Simulation summary

## fluorite-type PtSn$_{2}$ (111), 11.2 Å thick film
DFT-PBEsol results
surface energy σ: 0.64 J/m²

## monoclinic ordered W$_{0.5}$Mo$_{0.5}$InAs (100) (C2/m), 18.7 Å thick film
DFT-PBEsol results
vacuum work function: 4.11 eV

## trigonal HfSiC$_{2}$ (11$\bar{2}$0) (P3m1), 5.0 Å thick film
PET-OMAD-S+D3(BJ) (machine-learned potential) results
surface energy σ: 2.21 J/m²

## CdHg4S5 (Imm2), (100) surface, 6.2 Å film
DFT (r2SCAN) results
average nearest-neighbor distance: 2.502 Å
slab thickness d between the centres of the outermost atoms: 4.516 Å
shortest interatomic distance: 2.468 Å

## cubic CoSbS (001) (P2$_{1}$3), 11.5 Å thick film
DFT (LDA) results
remark: doubtful: the gap is so narrow that the bands may be crossed or inverted
calculated E$_{g}$ (direct): 0.128 eV
expt.: bulk CoSbS (Pbca): band gap 0.62 eV (single crystal, 10 K, absorption edge in optical conductivity)

## tetragonal indium aluminum arsenide In$_{2}$AlAs$_{3}$ (100) (I$\bar{4}$m2), 6.4 Å thick film
RPBE+D3 results
calculated E$_{g}$ (direct): 0.861 eV

## orthorhombic hafnium zirconium titanium nitride HfZrTiN$_{3}$ (Imm2)
DFT (r2SCAN) results
near-Fermi-level density of states (DOS, window half-width ≈ 0.4 eV): 0.395 states/eV per atom

## Ge2TeS, sheet
DFT-PBE results
VBM depth below vacuum: 4.32 eV

## rhombohedral gallium aluminum oxide GaAlO$_{3}$ (R$\bar{3}$), neutral vacant Ga site, 40-atom supercell, referenced to the pure elements
DFT (LDA) results
remark: doubtful: it includes the strain energy of another functional's geometry
formation enthalpy: 9.70 eV

## orthorhombic C (Fmmm), O substitutional, site fraction 1/48
r2SCAN+rVV10 results
remark: doubtful
total spin magnetic moment of the cell: 0.222 Bohr magnetons
maximum site-projected spin moment: 0.027 Bohr magnetons

## wolframite-type ScTaO$_{4}$, Ca incorporated on the Sc sublattice, site fraction 1/4
DFT-PBEsol results
remark: doubtful: it includes the strain energy of another functional's geometry
energy of substitution: 3.87 eV

## strontium telluride SrTe, (001)-oriented film, approximately 13 Å thick, with Ca on the outermost Sr sites
PW91 results
E$_{vac}$ − E$_{CBM}$: 2.39 eV

## Co3Pd (Pmm2)
RPBE results
near-Fermi-level density of states (DOS, window half-width ≈ 0.4 eV): 0.851 states/eV per atom
spin polarization P close to the Fermi level: -63.52 %
maximum site-projected spin moment: 1.800 Bohr magnetons

## MgC2 (I4/mmm), (001) surface, 16.9 Å film
SCAN results
remark: doubtful: it includes the strain energy of another functional's geometry
surface energy σ: 1.13 J/m²

## hexagonal gallium sulfide GaS (P6$_{3}$mc), freestanding sheet, N = 3 layers
PBE+D3(BJ) results
calculated E$_{g}$ (direct): 1.958 eV
expt.: bulk GaS (P63/mmc): smallest direct gap 2.83 eV (single crystal, 298 K, peak position, possibly excitonic, reflection peak)

## Cs2Se (Pnma), (001) surface, 10.7 Å film
HSE06@PBE results
E$_{vac}$ − E$_{CBM}$: 1.06 eV

## rocksalt MgO, neutral interstitial O, 54 atoms per supercell
PBE0 results
calculated largest energy gap near the Fermi level: 7.091 eV
calculated energy gap between occupied and unoccupied states: 7.091 eV
expt.: undoped MgO (Fm-3m): band gap 7.8 eV

## NiAs-type PtSb (10$\bar{1}$0), 11.0 Å thick film
DFT-PBE results
surface energy σ: 0.56 J/m²

## TiVO4 (Cmmm), (010) surface, 6.5 Å film
PET-OMat-S (machine-learned potential) results
surface energy σ: 0.36 J/m²

## trigonal ordered In$_{0.5}$Ga$_{0.5}$Sb (11$\bar{2}$0) (P3m1), 4.5 Å thick film
DFT-PBE results
E$_{vac}$ − E$_{CBM}$: 3.55 eV

## rutile TiO2 (P42/mnm), (100) surface, 6.9 Å film
DFT (LDA) results
surface energy σ: 1.27 J/m²
expt.: TiO2 (rutile, P42/mnm): mean surface energy 2.2 J/m² (calorimetry)

## CdI2-type MgI$_{2}$, freestanding sheet, N = 2 layers
r2SCAN+D3(BJ) results
calculated E$_{g}$ (direct): 4.662 eV

## Bi$_{2}$InSbTe$_{6}$, freestanding sheet
DFT-PBE results
remark: doubtful
VBM depth below vacuum: 5.03 eV

## FeNiF4 (Cmmm), (010) surface, 10.1 Å film
DFT-PBEsol results
average nearest-neighbor distance: 2.009 Å
slab thickness d between the centres of the outermost atoms: 9.364 Å
shortest interatomic distance: 1.976 Å

## TiBr3 (P-1), sheet, 2 layers
PBE+D3(BJ) results
maximum site-projected spin moment: 0.749 Bohr magnetons

## 2H-WSe$_{2}$, neutral antisite W on the Se sublattice, 24 atoms per supercell
rev-vdW-DF2 results
remark: doubtful
total spin magnetic moment of the cell: 0.101 Bohr magnetons
maximum site-projected spin moment: 0.069 Bohr magnetons

## Ni2GeSi (Pmm2), (110) surface, 6.9 Å film
vdW-DF-cx results
vacuum work function: 4.66 eV

## beta-Si$_{3}$N$_{4}$, B incorporated on the Si sublattice, site fraction 1/12
PBE+D3 results
remark: doubtful: it includes the strain energy of another functional's geometry
energy of substitution: 2.65 eV

## monoclinic ZrO$_{2}$ (001) (P2$_{1}$/c), 10.4 Å thick film
HSE06@PBE results
E$_{vac}$ − E$_{CBM}$: 2.80 eV
expt.: ZrO2 (phase not stated): electron affinity 2.07 eV

## AlPO4 (I-4), Ge substituting for Al, 1 in 5
DFT-PBEsol results
cell parameter a: 5.033 Å
unit-cell edge length c: 7.435 Å
mean dopant-site bond length (CN = 4): 1.928 Å
change in cell volume per atom: 0.222 %

## rhombohedral Al$_{2}$CS (11$\bar{2}$0) (R3m), 3.4 Å thick film
DFT (LDA) results
VBM depth below vacuum: 5.02 eV

## TiPtSi (Pnma)
hybrid DFT (HSE06) results
calculated energy gap between occupied and unoccupied states: 0.085 eV